Calculated properties

With GGA-PBEsol, we obtain for intermetallic TiTaCoAl in Pmmm (shear strain of +2.25% between the [001] and [100] directions) a computed VBM–CBM gap of 0.00 eV.
With GGA-PBEsol, we obtain for Sn2TiGeS4Se4 in C2, #5 an E<sub>form</sub> of -0.45 eV atom⁻¹.
Calculations on AgCu3O2 in Cmce (+2% biaxial strain in the (001) plane) with LDA yield a conduction-band effective mass of 0.89 m0.
Calculations on intermetallic IrRh in Pmmm ([001] axis strained uniaxially by -1.5%) with optB88-vdW yield an average DOS within approximately ±0.2 eV of the Fermi level of 1.132 states/eV per atom.
Calculations on anatase-type SnO2 in I41/amd (-1.2% biaxial strain in the (001) plane) with GGA-PBEsol yield a relative change in the (001) interplanar spacing of 1.449 %.
Calculations on intermetallic TaWCo<sub>6</sub> in P-6m2 with GGA-PBEsol (remark: without LO-TO splitting) yield a highest Γ-point phonon frequency of 313 1/cm.
Calculations on sodium lithium tantalum oxide (NaLiTa<sub>2</sub>O<sub>6</sub>) in R3 with GGA-PBE yield a computed VBM–CBM gap of 3.35 eV.
With LDA+U, we obtain for zinc-blende ZnO (under biaxial strain of -1.5% in the (111) plane) an average volume per atom of 10.5 Å^3/atom. Experiment gives unstrained ZnO (P63mc) a volume of 11.90 Å³/atom (298 K, diffraction).
With PBE+D3(BJ), we obtain for Sn<sub>2</sub>Pt<sub>2</sub>S<sub>7</sub>Se in P3m1 (ε<sub>biax</sub> = -2.25% in the (0001) plane, all other strains zero) an avg. NN distance r<sub>NN</sub> of 2.476 Å, a distance from tin to the closest atom in its first coordination shell of 2.548 Å and a maximum distance from Sn to its first-shell neighbors of 2.650 Å.
Calculations on potassium sodium vanadium fluoride (KNaVF<sub>6</sub>) in F-43m (under biaxial strain of +2% in the (001) plane) with MACE-MPA-0 (machine-learned potential) yield an average volume per atom of 17.4 Å^3/atom.
With PW91, we obtain for intermetallic Ta<sub>3</sub>Co<sub>8</sub>Al in R3m (5 GPa) (remark: doubtful: the result may have an error that comes from the set-up or the analysis) a spin polarization near E<sub>F</sub> of -6.58 % and a maximum spin magnetic moment on a single atom of 0.171 μB.
Calculations on AlBN<sub>2</sub> in P-6m2 with vdW-DF-cx yield an E<sub>form</sub> of -0.62 eV atom⁻¹.
Calculations on 2H-tungsten diselenide ([0001] axis strained uniaxially by -3%) with HSE06@PBE yield a computed VBM–CBM gap of 1.10 eV. In the lab, unstrained WSe2 (2H, P63/mmc) shows a band gap of 1.2 eV.
With revPBE, we obtain for CsCl-type cobalt monosilicide an average DOS within approximately ±0.2 eV of the Fermi level of 0.848 states/eV per atom, a mean Fermi speed of 2.570 10⁵ m/s, a spin polarization near E<sub>F</sub> of -57.26 % and a maximum spin magnetic moment on a single atom of 0.538 μB.
With GGA-PBE, we obtain for MgCo<sub>6</sub>Ge<sub>3</sub>Si<sub>3</sub> in P-6m2 (3 GPa) a change in cell volume of -1.655 %.
With GGA-PBEsol, we obtain for niobium dioxide in I4<sub>1</sub>/a a relative total energy (C2/m phase taken as zero) of -44.87 meV atom⁻¹.
Calculations on silver bismuth oxide (AgBiO<sub>2</sub>) in Pmc2<sub>1</sub> (ε<sub>biax</sub> = +2% in the (001) plane, all other strains zero) with GGA-PBE yield a computed VBM–CBM gap of 0.86 eV.
With GGA-PBE, we obtain for bcc silver a theoretical density of 9.939 g/cm³, an avg. NN distance r<sub>NN</sub> of 2.861 Å, a length of lattice vector a of 3.303 Å and an Ag-site bond length averaged over the 8 nearest neighbours of 2.861 Å. Experiment gives Ag (phase not stated) a density of 10.5 g/cm³ (293 K, cubic).
Calculations on potassium silver selenide (K<sub>5</sub>AgSe<sub>3</sub>) in P-62m (ε<sub>biax</sub> = +1.5% in the (0001) plane, all other strains zero) with HSE06@PBE yield a computed minimum direct band gap of 1.927 eV.
Calculations on cadmium mercury selenide (Cd<sub>5</sub>HgSe<sub>6</sub>) in Cm ([100] axis strained uniaxially by +2.4%) with SevenNet-l3i5+D3(BJ) (machine-learned potential) yield an E<sub>strain</sub> of 1.829 meV atom⁻¹ and a uniaxial tensile stress (negative in compression) of 0.862 GPa.
With r²SCAN, we obtain for defect chalcopyrite CdIn2Se4 in I-4 a conduction-band effective mass of 0.15 m0. As measured, CdIn2Se4 (phase not stated) has an electron mass of 0.15 m_e (approximate, thermoelectric power).
With LDA, we obtain for gallium indium nitride (GaInN<sub>2</sub>) in Pmc2<sub>1</sub> (ordered, space group Pm, 67% unlike pairs) an average volume per atom of 13.0 Å^3/atom.
Calculations on InBSH4 in F-43m (on the lattice of InBSF4) with GGA-PBEsol yield an avg. NN distance r<sub>NN</sub> of 1.728 Å and an average distance from the H site to its first coordination shell of 1.246 Å.
With PBEsol+D3, we obtain for calcium sulfate in F-43m (remark: doubtful) a harmonic average of the effective mass of holes over crystal directions of 3.794 m0.
Calculations on Pb<sub>2</sub>SeS in P4/mmm ([001] axis strained uniaxially by +1.6%) with WC yield a computed VBM–CBM gap of 0.38 eV. When unstrained PbS0.5Se0.5 (alloy, Fm-3m) is measured, the band gap is 0.33 eV (300 K).
Calculations on InGa<sub>3</sub>Se<sub>3</sub>S in P3m1 (under biaxial strain of -2.4% in the (0001) plane) with HSE06@PBE yield a computed VBM–CBM gap of 1.99 eV.
Calculations on hafnium tetrachloride in P2/c ([100] axis strained uniaxially by +1%) with HSE06@PBE yield a computed VBM–CBM gap of 5.44 eV.
Calculations on manganese platinum tin antimonide (Mn<sub>3</sub>Pt<sub>5</sub>SnSb) in R-3m with GGA-PBE yield a length of lattice vector a of 4.523 Å and a unit cell dimension c of 56.52 Å.
Calculations on HfNbN2 in P-6m2 with GGA-PBEsol yield an average DOS within approximately ±0.2 eV of the Fermi level of 0.336 states/eV per atom and a mean Fermi speed of 4.715 10⁵ m/s.
Calculations on Ca<sub>3</sub>GeS in Imma with HSE06@PBE yield a computed VBM–CBM gap of 1.04 eV.
Calculations on SrHfO3 in Cmcm with LDA (remark: doubtful: it includes the strain energy of another functional's geometry) yield a relative total energy (P4/mbm phase taken as zero) of -9.72 meV atom⁻¹.
With rigid-ion Morse (force field), we obtain for tin titanium oxide (SnTi<sub>2</sub>O<sub>6</sub>) in C2 (under biaxial strain of +1% in the (001) plane) (remark: doubtful: this method may have relaxed the cell to another structure than the given one) an average volume per atom of 20.8 Å^3/atom.